First-principles data

hafnium zirconium oxide Hf3ZrO8 [Amm2] by HSE06 → calculated largest energy gap near the Fermi level 6.041 eV, calculated energy separation between the highest filled and lowest empty states 6.041 eV
Cs2Cu2TiSe4 [P42/mcm] by PBE → calculated largest energy gap near the Fermi level 1.322 eV, calculated energy separation between the highest filled and lowest empty states 1.322 eV
cesium scandium vanadium oxide Cs3ScV2O8 [P-3m1], neutral oxygen monovacancy (4-fold site), simulation box of 28 atoms by PBE → calculated largest energy gap near the Fermi level 2.640 eV, calculated energy separation between the highest filled and lowest empty states 0.337 eV
gallium aluminum nitride GaAl2N3 [Cm], neutral gallium monovacancy (site 2 of 2), simulation box of 36 atoms by HSE06@PBE → calculated largest energy gap near the Fermi level 2.206 eV, calculated energy separation between the highest filled and lowest empty states 0.563 eV, net μ_spin per cell 3 μB, largest single-site spin moment (m_max) 0.228 μB; vs measured: GaAl2N3 (alloy, P63mc): band gap 4.87 eV (film, optical transmittance and reflectance)
SnSSe [P-3m1], tin-site tantalum, doped with 12.5% tantalum, biaxially strained by -0.8% in the ordered crystal's own (0001) plane by r²SCAN+D3(BJ)-ATM (remark: doubtful: the moment doesn't fit the electron count, so bands are partly filled on this k-mesh) → calculated largest energy gap near the Fermi level 0.389 eV, calculated energy separation between the highest filled and lowest empty states 0.000 eV; vs measured: SnSSe (alloy, P-3m1): band gap 1.59 eV (nanostructure, diffuse reflectance)
gallium aluminum nitride Ga2AlN3 [Cm] by HSE06@PBE → calculated largest energy gap near the Fermi level 3.654 eV, calculated energy separation between the highest filled and lowest empty states 3.654 eV; vs measured: Ga2AlN3 (alloy, P63mc): band gap 4.09 eV (film, photoluminescence peak)
beta-silicon nitride, neutral nitrogen monovacancy (site 1 of 2), simulation box of 42 atoms by PBE0 → calculated largest energy gap near the Fermi level 3.193 eV, calculated energy separation between the highest filled and lowest empty states 0.000 eV, net μ_spin per cell 1 μB, largest single-site spin moment (m_max) 0.111 μB; vs measured: undoped Si3N4 (amorphous): band gap 5.0 eV (298 K)
Cs2PtCl6 (cesium hexachloroplatinate) [Fm-3m], chlorine-site sulfur, 1 of 24 replaced by LDA → calculated largest energy gap near the Fermi level 0.906 eV, calculated energy separation between the highest filled and lowest empty states 0.000 eV; vs measured: undoped Cs2PtCl6 (Fm-3m): optical gap 2.16 eV (powder)
spinel cadmium aluminate [Fd-3m], cadmium-site gallium, 1 of 8 replaced by PBEsol → calculated largest energy gap near the Fermi level 2.550 eV, calculated energy separation between the highest filled and lowest empty states 0.000 eV
magnesium zinc tin oxide MgZnSn2O6 [R3], neutral tin monovacancy (site 1 of 2), simulation box of 40 atoms by PBE → calculated largest energy gap near the Fermi level 1.562 eV, calculated energy separation between the highest filled and lowest empty states 0.000 eV
sodium strontium indium phosphide NaSrIn3P4 [P-43m], sodium-site cadmium, 1 of 4 replaced by r2SCAN → calculated largest energy gap near the Fermi level 0.436 eV, calculated energy separation between the highest filled and lowest empty states 0.000 eV
In4AlAs5 [R3m], Cd substituting for In (site 2 of 4), 25% Cd by LAK → calculated largest energy gap near the Fermi level 0.251 eV, calculated energy separation between the highest filled and lowest empty states 0.000 eV
scandium indium oxide ScIn3O6 [R3], scandium-site titanium, 1 of 4 replaced by r2SCAN → calculated largest energy gap near the Fermi level 2.651 eV, calculated energy separation between the highest filled and lowest empty states 0.000 eV
TiO2 (titanium dioxide) [P3121] by PBE0 → calculated largest energy gap near the Fermi level 5.725 eV, calculated energy separation between the highest filled and lowest empty states 5.725 eV; vs measured: TiO2 (phase not stated): band gap 3.0 eV (298 K)
rhombohedral Al4C3 [R-3m], Zn substituting for Al (site 1 of 2), 1 in 16 by PBE → calculated largest energy gap near the Fermi level 1.047 eV, calculated energy separation between the highest filled and lowest empty states 0.000 eV; vs measured: undoped Al4C3 (R-3m): band gap 3.0 eV (approximate value)
wurtzite AlP [P63mc], neutral F interstitial, 36-atom cell by WC → calculated largest energy gap near the Fermi level 1.825 eV, calculated energy separation between the highest filled and lowest empty states 0.000 eV; vs measured: undoped AlP (zincblende, F-43m): band gap 2.45 eV (298 K, indirect)